{"compound": "PbSi3Ge4", "space_group": "No. 156", "system": "biaxially strained by -4.5% in the (0001) plane", "method": "DFT-PBEsol", "density of electronic states g(E) within roughly 0.4 eV on either side of the Fermi level [states/eV per atom]": 0.250, "average in-plane normal stress (+ tensile, − compressive) [GPa]": -6.483}
{"compound": "klockmannite CuSe", "method": "DFT-PBE", "density of electronic states g(E) within roughly 0.4 eV on either side of the Fermi level [states/eV per atom]": 0.360}
{"compound": "spinel Co3S4", "method": "DFT-PBEsol", "density of electronic states g(E) within roughly 0.4 eV on either side of the Fermi level [states/eV per atom]": 0.672}
{"compound": "Ti3VO8", "space_group": "No. 115", "system": "under 5 GPa", "method": "RPBE", "density of electronic states g(E) within roughly 0.4 eV on either side of the Fermi level [states/eV per atom]": 0.232, "degree of spin polarisation around EF [%]": 91.63, "largest on-site spin moment [μB]": 0.955}
{"compound": "Ir2Al9", "space_group": "No. 14", "method": "DFT (LDA)", "density of electronic states g(E) within roughly 0.4 eV on either side of the Fermi level [states/eV per atom]": 0.230}
{"compound": "HfTaMoC3", "space_group": "P-3m1", "system": "-1.5% uniaxial strain along [11-20]", "method": "WC", "density of electronic states g(E) within roughly 0.4 eV on either side of the Fermi level [states/eV per atom]": 0.349}
{"compound": "ScTaInC", "space_group": "No. 187", "system": "33% unlike-species pairs, P-6m2 ordering", "method": "SCAN", "density of electronic states g(E) within roughly 0.4 eV on either side of the Fermi level [states/eV per atom]": 0.324}
{"compound": "LiTi2Se4", "space_group": "Fd-3m", "method": "DFT-PBEsol", "remark": "doubtful", "density of electronic states g(E) within roughly 0.4 eV on either side of the Fermi level [states/eV per atom]": 0.539}
{"compound": "In2B5AlN8", "space_group": "No. 156", "system": "biaxially strained by -2% in the (0001) plane", "method": "DFT-PBE", "density of electronic states g(E) within roughly 0.4 eV on either side of the Fermi level [states/eV per atom]": 0.089, "E_strained − E_unstrained [meV per atom]": 10.75, "average in-plane normal stress (+ tensile, − compressive) [GPa]": -9.744}
{"compound": "Ti2Nb3MoN6", "space_group": "No. 8", "method": "DFT-PBE", "density of electronic states g(E) within roughly 0.4 eV on either side of the Fermi level [states/eV per atom]": 0.433}
{"compound": "Pd3Fe", "space_group": "No. 123", "method": "DFT (LDA)", "remark": "not the ground state", "density of electronic states g(E) within roughly 0.4 eV on either side of the Fermi level [states/eV per atom]": 1.146, "largest on-site spin moment [μB]": 3.282, "expt.": "Pd3Fe (ordered AuCu3 type, Pm-3m): ordered moment = 2.73 μB (for Fe)"}
{"compound": "ordered Ta1.6Nb0.4C", "space_group": "No. 12", "system": "under uniaxial strain of +1.5% in the [100] direction", "method": "revPBE", "density of electronic states g(E) within roughly 0.4 eV on either side of the Fermi level [states/eV per atom]": 0.315}
{"compound": "alpha-Ta5Si3", "space_group": "I4/mcm", "system": "+1% biaxial strain in the (001) plane", "method": "DFT (LDA)", "density of electronic states g(E) within roughly 0.4 eV on either side of the Fermi level [states/eV per atom]": 0.367, "E_strained − E_unstrained [meV per atom]": 4.221, "average in-plane normal stress (+ tensile, − compressive) [GPa]": 4.362}
{"compound": "WTi3O8", "space_group": "No. 21", "method": "DFT-PBEsol", "remark": "doubtful: the average over energy may be far from the value at the Fermi level itself, and can even change the other way", "density of electronic states g(E) within roughly 0.4 eV on either side of the Fermi level [states/eV per atom]": 0.507, "degree of spin polarisation around EF [%]": 35.46}
{"compound": "IrNi3Si8", "space_group": "No. 123", "method": "DFT (LDA)", "density of electronic states g(E) within roughly 0.4 eV on either side of the Fermi level [states/eV per atom]": 0.203}
{"compound": "CrN", "space_group": "I4/mmm", "method": "revPBE", "remark": "doubtful", "density of electronic states g(E) within roughly 0.4 eV on either side of the Fermi level [states/eV per atom]": 0.550}